r²SCAN gives YInAlGaO6 (space group R3) ((0001) biaxial strain, ε = +1%) a mean atomic volume of 11 A^3/atom.
GGA-PBE gives In3AlSb4 (space group P3m1) a mean atomic volume of 35 A^3/atom.
Experiment gives Cu3Au (Pm-3m) a volume of 13.08 Å³/atom (diffraction). DFT-LDA gives L12 Cu3Au (space group Pm-3m) a mean atomic volume of 12 A^3/atom.
r2SCAN+D4 predicts that CsKS (space group F-43m) has a mean atomic volume of 40 A^3/atom.